DFT results

Task: estimate the PET-OMat-S (machine-learned potential) result for tantalum digermanide (P6_222) (+3% uniaxial strain along [0001]).
Answer: volume 16.6 Å³/atom
In the lab, unstrained TaGe2 (P6222) shows a volume of 15.79 Å³/atom (diffraction).

Q: What does SCAN give for alpha-CsPbI3 (Pm-3m)?
A: The volume is 50.5 Å³/atom.
When CsPbI3 (Pnma) is measured, the volume is 44.39 Å³/atom (293 K, diffraction).

Q: What does MACE-MPA-0 (machine-learned potential) give for Ni3CoB2 (C2)?
A: The volume is 8.8 Å³/atom.

Task: estimate the DFT (PBEsol) result for Cd3Al2Ge3C2 (P-6m2) (at 3 GPa).
Answer: volume 17.9 Å³/atom